Calculated properties

SnPtS2Se2 in #6 by PBE+D3(BJ) => lattice parameter along the a axis 5.335 Å, b lattice parameter 3.722 Å, c-axis lattice parameter 6.403 Å, density 7.000 g/cm³, avg. NN distance r_NN 2.483 Å, cell angle beta (conventional cell) 90.91 degrees
Cd8S4Te3Se in #156 by PBE => lattice parameter along the a axis 8.799 Å, c-axis lattice parameter 7.202 Å
Mg2SnGeO6 in #146, aluminum on the tin site (Al_{Sn}), site fraction 1/4 by PBE => lattice parameter along the a axis 5.138 Å, c-axis lattice parameter 14.02 Å, average distance from the dopant site to its 6 nearest neighbors 1.956 Å, ΔV_atom/V_atom -1.805 %
WC-type niobium(III) nitride by PBEsol => lattice parameter along the a axis 2.934 Å, c-axis lattice parameter 2.856 Å, density 8.340 g/cm³, avg. NN distance r_NN 2.215 Å, smallest interatomic separation 2.215 Å; vs measured: a = 2.94, c = 2.79 Å (diffraction); NbN (hexagonal): density = 8.43 g/cm³
GaAl2N3 in #8, tin on the aluminum site (Sn_{Al}) (site 2 of 4), site fraction 1/12 by r2SCAN => lattice parameter along the a axis 11.63 Å, b lattice parameter 3.164 Å, c-axis lattice parameter 7.477 Å, average distance from the dopant site to its 4 nearest neighbors 2.136 Å, ΔV_atom/V_atom 3.141 %
ordered In0.5Ga0.5Se in #164, (0001) biaxial strain, ε_∥ = -1.2% by PBE+D3(BJ) => lattice parameter along the a axis 3.847 Å, c-axis lattice parameter 16.49 Å
Sc4In3N7 in #2, selenium on the nitrogen site (Se_{N}) (next to 3 In and 3 Sc), site fraction 1/14 by PBEsol => lattice parameter along the a axis 3.284 Å, b lattice parameter 7.311 Å, c-axis lattice parameter 8.026 Å, average distance from the dopant site to its 6 nearest neighbors 2.540 Å, ΔV_atom/V_atom 5.338 %
ZrTi2 in #191, yttrium on the zirconium site (Y_{Zr}), Y doping level: 8.33% by PBEsol => lattice parameter along the a axis 4.659 Å, c-axis lattice parameter 2.990 Å, average distance from the dopant site to its 14 nearest neighbors 3.103 Å, ΔV_atom/V_atom 0.810 %
Sr2TiSnO6 in I4/m, Ag substituting for Sr, 1 in 8 by PBE => lattice parameter along the a axis 5.653 Å, c-axis lattice parameter 8.095 Å, average distance from the dopant site to its 12 nearest neighbors 2.888 Å, ΔV_atom/V_atom -0.332 %
PtAs2 in Pa-3 by PBEsol => lattice parameter along the a axis 5.987 Å; vs measured: a = 5.94 Å (sperrylite, pyrite type, X-ray diffraction)
ordered GaTe0.25Se0.75 in #156, chlorine on the selenium site (Cl_{Se}) (site 2 of 3), site fraction 1/12 by PBE+D3(BJ) => lattice parameter along the a axis 3.871 Å, c-axis lattice parameter 16.06 Å, average distance from the dopant site to its 3 nearest neighbors 2.587 Å, ΔV_atom/V_atom 0.115 %
MnZnS2 in #156, silver on the manganese site (Ag_{Mn}), site fraction 1/9 by PBEsol (remark: not the ground state) => lattice parameter along the a axis 3.830 Å, c-axis lattice parameter 6.339 Å, average distance from the dopant site to its 4 nearest neighbors 2.466 Å, ΔV_atom/V_atom -0.657 %
SnF2 (tin difluoride) in #92, indium on the tin site (In_{Sn}), site fraction 1/8 by PBE => lattice parameter along the a axis 5.247 Å, c-axis lattice parameter 8.315 Å, average distance from the dopant site to its 4 nearest neighbors 2.225 Å, ΔV_atom/V_atom -1.658 %
ZrTiS2Se2 in P3m1, As substituting for Se (next to 3 Ti), 12.5% As by PBE+D3(BJ) => lattice parameter along the a axis 3.559 Å, c-axis lattice parameter 11.44 Å, average distance from the dopant site to its 3 nearest neighbors 2.609 Å, ΔV_atom/V_atom -1.468 %
AgCu4Al5 in #12 by PBE => lattice parameter along the a axis 12.36 Å, b lattice parameter 4.120 Å, c-axis lattice parameter 7.114 Å
InGaSeTe in #160, antimony on the selenium site (Sb_{Se}), biaxially strained by -2.4% in the ordered crystal's own (0001) plane, 1 out of 7 by PBE+D3(BJ) => lattice parameter along the a axis 3.962 Å, c-axis lattice parameter 24.99 Å, average distance from the dopant site to its 3 nearest neighbors 2.758 Å, ΔV_atom/V_atom -1.356 %
MoTiS3Te in P3m1, Sb substituting for S (site 1 of 3), 16.7% Sb by PBE+D3(BJ) => lattice parameter along the a axis 3.261 Å, c-axis lattice parameter 12.92 Å, average distance from the dopant site to its 3 nearest neighbors 2.860 Å, ΔV_atom/V_atom 3.182 %
ordered Sn0.5Si0.5O2 in #113, nitrogen on the oxygen site (N_{O}) (4-fold site), N doping level: 6.25% by PBEsol => lattice parameter along the a axis 4.482 Å, c-axis lattice parameter 5.968 Å, average distance from the dopant site to its 4 nearest neighbors 2.065 Å, ΔV_atom/V_atom 0.864 %
Pb2SSe in P4/nmm, P substituting for S, 12.5% P by r2SCAN => lattice parameter along the a axis 4.280 Å, c-axis lattice parameter 12.17 Å, average distance from the dopant site to its 6 nearest neighbors 2.934 Å, ΔV_atom/V_atom -0.880 %
MgY2Ge2 in #127 by PBE => lattice parameter along the a axis 7.280 Å, c-axis lattice parameter 4.248 Å
NaCaHSiO4 in #4 by PBEsol => lattice parameter along the a axis 5.394 Å, b lattice parameter 7.029 Å, c-axis lattice parameter 5.463 Å, density 2.800 g/cm³, avg. NN distance r_NN 1.632 Å, cell angle beta (conventional cell) 116.6 degrees; vs measured: a = 5.708, b = 7.05, c = 5.469 Å (powder, diffraction, on the paper's own axes)
delafossite CuInO2 in R-3m, Sn substituting for In, 25% Sn by PBEsol => lattice parameter along the a axis 3.328 Å, c-axis lattice parameter 17.41 Å, average distance from the dopant site to its 6 nearest neighbors 2.144 Å, ΔV_atom/V_atom 1.646 %
Nb2MoSi6 in C222, Ta substituting for Nb, 25% Ta by r2SCAN => lattice parameter along the a axis 4.712 Å, b lattice parameter 8.249 Å, c-axis lattice parameter 6.532 Å, average distance from the dopant site to its 10 nearest neighbors 2.681 Å, ΔV_atom/V_atom -0.145 %
defect chalcopyrite cadmium gallium sulfide in #82, silicon on the gallium site (Si_{Ga}) (site 2 of 2), Si doping level: 10% by PBEsol => lattice parameter along the a axis 5.544 Å, c-axis lattice parameter 10.27 Å, average distance from the dopant site to its 4 nearest neighbors 2.167 Å, ΔV_atom/V_atom 0.823 %
GeO2 in C2/m, V substituting for Ge (5-fold site), 1 in 12 by PBE => lattice parameter along the a axis 11.38 Å, b lattice parameter 3.737 Å, c-axis lattice parameter 6.658 Å, average distance from the dopant site to its 5 nearest neighbors 1.886 Å, ΔV_atom/V_atom 0.492 %
ZrSi2-type hafnium digermanide by r2SCAN => lattice parameter along the a axis 3.779 Å, b lattice parameter 15.00 Å, c-axis lattice parameter 3.749 Å, density 10.12 g/cm³, avg. NN distance r_NN 2.666 Å, smallest interatomic separation 2.583 Å; vs measured: a = 3.793 Å (polycrystal, powder X-ray diffraction, on the paper's own axes)
MgZrInC in P-6m2, B substituting for C, 1 in 8 by r2SCAN => lattice parameter along the a axis 3.396 Å, c-axis lattice parameter 14.90 Å, average distance from the dopant site to its 6 nearest neighbors 2.318 Å, ΔV_atom/V_atom 1.202 %
InGa2P3 in #119 by r2SCAN => lattice parameter along the a axis 3.952 Å, c-axis lattice parameter 16.89 Å
HfZrTiN3 in P3m1, C substituting for N (next to 3 Hf and 3 Ti), 1 in 12 by PBEsol => lattice parameter along the a axis 3.146 Å, c-axis lattice parameter 7.644 Å, average distance from the dopant site to its 6 nearest neighbors 2.185 Å, ΔV_atom/V_atom 0.613 %
ordered Sn0.5Ge0.5O2 in #113 by PBE => lattice parameter along the a axis 4.660 Å, c-axis lattice parameter 6.163 Å, density 6.337 g/cm³, avg. NN distance r_NN 1.946 Å, smallest interatomic separation 1.922 Å
tetragonal CsAuCl3 perovskite in I4/mmm by PBEsol => lattice parameter along the a axis 7.310 Å, c-axis lattice parameter 10.83 Å; vs measured: a = 7.495, c = 10.88 Å (tetragonal distorted perovskite, powder X-ray diffraction)
NiFe in #166 by PBEsol => lattice parameter along the a axis 2.470 Å, c-axis lattice parameter 12.21 Å, density 8.845 g/cm³, avg. NN distance r_NN 2.470 Å, smallest interatomic separation 2.470 Å; vs measured: NiFe (tetrataenite, P4/mmm): density = 8.275 g/cm³ (calculated from cell)